Calculated properties

HISS predicts that ordered In0.4Ga0.6As0.4Sb0.6 (Imm2) has a mean electron effective mass of 0.04 electron masses.
LDA gives W substituting for Cu in Cu3N (Pm-3m) (1 in 24) (remark: doubtful: the moment doesn't fit the electron count, so bands are partly filled on this k-mesh) a calculated gap between filled and empty levels of 0.000 eV.
MS0 gives In2CrTeO8 (Cmmm) (remark: doubtful: it includes the strain energy of another functional's geometry) a formation energy of -1.62 eV per atom.
OFR2 predicts that AlCu4Co3 (P3m1) has a density of states within about 0.4 eV of the Fermi level of 0.598 states/eV per atom, a spin polarisation near the Fermi level of -45.32 % and a largest spin moment on one atom of 1.738 μB.
TM predicts that an O_{i}^{×} center in InTi2S (R3m) (supercell size: 28 atoms) has a density of states within about 0.4 eV of the Fermi level of 0.657 states/eV per atom.
r2SCAN gives the Pd2LaGeSb (110) surface (P4/nmm) (film 8.9 angstroms in thickness) a surface energy of 1.07 J/m².
SevenNet-l3i5 (machine-learned potential) gives the tetragonal HfO2 (101) surface (film 8.8 angstroms in thickness) a surface energy of 1.06 J/m².
PBEsol+SOC predicts that an Y_{Sc} center (site 1 of 4) in In2ZrSc9 (P4/mmm) (site fraction 1/18) has a density of states within about 0.4 eV of the Fermi level of 1.366 states/eV per atom.
LDA predicts that ZrSHCl (R3m) has a calculated smallest direct gap of 2.107 eV.
r²SCAN+D3(BJ) predicts that a sheet of BaBi2F12 (P-1) (2 layers) has an electron affinity of 7.52 eV.
r²SCAN-L gives a V_{O}^{×} center in AcOCl (P4/nmm) (supercell size: 24 atoms) a calculated widest gap near the Fermi level of 3.314 eV and a calculated gap between filled and empty levels of 1.125 eV.
CAM-B3LYP predicts that Ba2VO4 (P21/c) has a calculated widest gap near the Fermi level of 5.964 eV, a calculated gap between filled and empty levels of 5.964 eV and a largest spin moment on one atom of 0.757 μB.
PBEsol predicts that a sheet of InSe has an electron affinity of 4.33 eV.
r2SCAN gives B1 YSb a volume of 30.0 Å³ per atom. In the lab, YSb (Fm-3m) shows a volume of 29.28 Å³/atom (diffraction).
r²SCAN-L gives In5Ir2Ba (Immm) a density of states within about 0.2 eV of the Fermi level of 0.504 states/eV per atom.
HSEsol gives Nb2Sr2BaO8 (R3m) a calculated band gap of 5.78 eV.
r²SCAN+rVV10 predicts that a 2D form of WTa2S5Se (Cm) (thickness of 2 layers) has a cleavage energy of 0.40 J/m².
TM predicts that Hf2TiSi2 (C2/m) has a density of states within about 0.4 eV of the Fermi level of 0.634 states/eV per atom.
LDA predicts that the (101) surface of Co5Si (P4/mmm) (9.9 Å film) has a net magnetic moment of 1.04 μB per atom.
PBEsol0 predicts that PbCuYS3 (Pnma) has a calculated widest gap near the Fermi level of 3.119 eV and a calculated gap between filled and empty levels of 3.119 eV.
r2SCAN gives In2Ti3Se6 (C2/m) a lattice constant a of 6.272 Å, a lattice constant b of 10.87 Å, a lattice constant c of 8.033 Å, a density of 5.322 g/cm³, a mean distance to the nearest neighbour of 2.682 Å and a β of the conventional cell of 105.2 °.
SOGGA gives a Cd_{In} center in InPd4Mn3 (I4/mmm) (site fraction 1/4) a density of states within about 0.4 eV of the Fermi level of 0.398 states/eV per atom, a spin polarisation near the Fermi level of 2.01 %, a net spin moment of the cell of 0.358 μB and a largest spin moment on one atom of 3.871 μB.
HISS predicts that RbMgBi (P4/nmm) has a calculated smallest direct gap of 1.182 eV.
HSE06 gives Ni2GeO4 (I4_1/amd) a calculated widest gap near the Fermi level of 3.750 eV, a calculated gap between filled and empty levels of 3.750 eV and a largest spin moment on one atom of 1.710 μB. As measured, Ni2GeO4 (spinel, Fd-3m) has an ordered moment of 2.2 μB (for Ni, neutron diffraction).